Task: estimate the optB86b-vdW result for V2CSn (space group R-3m).
Answer: cell volume per atom 13.6 Å³/atom

Task: estimate the HSE12s result for In₂Ga₂P₃As (space group P4̄m2, No. 115).
Answer: computed smallest valence-to-conduction band gap at the same k-point 1.542 eV

Task: estimate the GGA-PBEsol result for Ti₂V₂W₃ (space group R3̄m, No. 166).
Answer: cell volume per atom 14.9 Å³/atom

Task: estimate the LDA result for CaYGe₂ (space group Amm2, No. 38).
Answer: electronic DOS in a window of about ±0.2 eV centered on the Fermi energy 0.580 states/eV per atom and average electron speed at the Fermi level 3.599 10⁵ m/s

Q: What does GGA-PBEsol give for ordered Sc₀.₈In₀.₂N (space group I4/m, No. 87)?
A: The lowest optical phonon frequency at Γ (imaginary shown as negative) is 166.0 cm^-1, the average high-frequency dielectric constant is 10.07, the average linear thermal expansion coefficient at 300 K is 8.338 ppm/°C, the linear thermal expansion coefficient perpendicular to the c axis at 300 K is 8.284 ppm/°C, the linear expansion coefficient α∥c at 300 K is 8.447 ppm/°C and the thermodynamic Grüneisen parameter γth at 300 K is 1.828.

Task: estimate the SevenNet-l3i5 (machine-learned potential) result for ordered Zr₀.₇₅Ti₀.₂₅O₂ (space group P4̄3m, No. 215).
Answer: cell volume per atom 11.3 Å³/atom

Q: What does TM give for Rh₂CuAl (space group P4/mmm, No. 123) (at the lattice parameters of Ni₂CuAl)?
A: The electronic DOS in a window of about ±0.2 eV centered on the Fermi energy is 0.970 states/eV per atom and the average electron speed at the Fermi level is 3.430 10⁵ m/s.

Q: What does HISS give for MgHfIrRh (space group F4̄3m, No. 216)?
A: The computed E_gap is 0.00 eV.

Q: What does GGA-PBEsol give for Rb₂LaBiTe₃S (space group Pm, No. 6)?
A: The average high-frequency dielectric constant is 7.621 and the isotropically averaged refractive index n(λ → ∞) is 2.761.

Task: estimate the HSE result for gamma-nickel orthosilicate (biaxial ε∥ = -1.5%, (111) plane).
Answer: cell volume per atom 9.1 Å³/atom
As measured, unstrained Ni2SiO4 (Fd-3m) has a volume of 9.30 Å³/atom (296 K, diffraction).

Task: estimate the rVV10 result for CaSn2Br6 (space group R-3m) (on the lattice of CaPb2Br6).
Answer: lowest optical phonon frequency at Γ (imaginary shown as negative) 17.41 cm^-1

Q: What does r²SCAN give for HfTi₂Cu₂NiAl₃ (space group Amm2, No. 38)?
A: The dimensionless electron–phonon coupling λel-ph is 0.224 and the electron MFP at 300 K is 5.864 nm.